AlB7N8 [P-6m2] (at 1 GPa) was studied in PBE+D3(BJ), where its atomic volume equals 9.6 Å3/atom.

Within DFT-r2SCAN, cobalt ditelluride [P6_3/mmc] is found to have a density of states within about 0.2 eV of the Fermi energy of 0.580 states/eV per atom.

Within PET-OMat-S+D3(BJ) (machine-learned potential), bromine trifluoride [Cmc2_1] (+2% uniaxial strain along [001]) (remark: doubtful: it relaxed to a cell whose proportions differ from the given one's by over 8%) is found to have a strain energy of 0.389 meV per atom and a uniaxial stress (tension positive) of 0.455 GPa.

Within DFT-r2SCAN, ordered Ta0.5Nb0.5O2 [P2_1/c] (+1.5% uniaxial strain along [100]) is found to have a length of lattice vector a of 5.816 Å, a lattice parameter b of 4.906 Å, a c of 5.748 Å, a ρ of 7.912 g/cm^3, an average nearest-neighbor distance ⟨dNN⟩ of 2.007 Å and a minimum first-shell coordination distance d_min of O of 2.004 Å.

Within DFT-PBE, tetragonal CaTiO3 [I4/mcm] (+2.4% biaxial strain in the (001) plane) is found to have a strain energy of 11.22 meV per atom and a mean in-plane stress σ∥ (positive = tensile) of 6.567 GPa.

Within DFT (LDA), GeSSe [P2_1/m] is found to have a bulk modulus B of 49 GPa.

Within DFT-PBEsol, a sheet of LuNaAsCl (remark: doubtful) is found to have an E_vac − E_VBM of 5.02 eV.

In3PAs2 [P3m1] (-2% uniaxial strain along [0001]) was studied in PET-OMat-S (machine-learned potential) (remark: without LO-TO splitting), where its highest-frequency Γ mode without LO–TO splitting equals 298 cm^-1.

B1 zirconium mononitride was studied in DFT-r2SCAN, where its atomic volume equals 12.1 Å3/atom. Experiment gives it a volume of 11.99 Å³/atom (diffraction).

Within vdW-DF2, Ru3Ir [Pmm2] is found to have a heat of formation of -0.03 eV atom⁻¹.

Cr2PBr2I [Pmm2] (+4.5% shear strain between [100] and [001]) was studied in rev-vdW-DF2, where its magnetic moment equals 1.00 μB per atom.

Se2S [C2] (-1% biaxial strain in the (001) plane) was studied in r2SCAN+rVV10, where its calculated E_gap equals 1.40 eV.

Within DFT-HSE06, B1 cesium iodide is found to have a calculated E_gap of 5.02 eV. Measurements on CsI (Pm-3m) find a band gap of 6.37 eV.

GeSi5 [Pmma] (at 3 GPa) was studied in DFT-PBE (remark: doubtful), where its electron band mass equals 0.26 m_e.

CrInF5 [Immm] was studied in DFT-PBEsol (remark: doubtful), where its ρ equals 4.124 g/cm^3, its average nearest-neighbor distance ⟨dNN⟩ equals 1.986 Å, its length of lattice vector a equals 4.017 Å, its c equals 8.001 Å and its average In-site bond length (6 nearest neighbors) equals 2.057 Å.

Within DFT-PBEsol, ZrTaWC3 [P-3m1] is found to have an atomic volume of 11.2 Å3/atom.